Within DFT-r2SCAN, AuAg2 (R-3m) is found to have a calculated band gap of 0.00 eV. Within PBE+SOC, rock-salt BaSe is found to have a calculated band gap of 1.73 eV. Measurements on it find a band gap of 3.42 eV (NaCl structure, 2 K, indirect, X-Gamma). BAlP2 (P-4m2) was studied in HSE06@PBE, where its calculated band gap equals 1.33 eV. Within DFT-PBE, rock-salt NaCl (Fm-3m) is found to have a calculated band gap of 5.23 eV. In experiments on NaCl (Fm-3m), the band gap is 8.8 eV (cubic). Within HSE06@PBE, BPSe4 (I-4) is found to have a calculated band gap of 1.74 eV. Al3IrPtCo (P4mm) was studied in DFT-PBE, where its calculated band gap equals 0.00 eV. Within GW (G0W0@PBEsol), Li2O (Fm-3m) (-1% biaxial strain in the (001) plane) is found to have a calculated band gap of 7.42 eV. As measured, unstrained Li2O (Fm-3m) has a band gap of 8.0 eV. YTlSe2 (R-3m) was studied in GW (G0W0@PBE), where its calculated band gap equals 1.84 eV.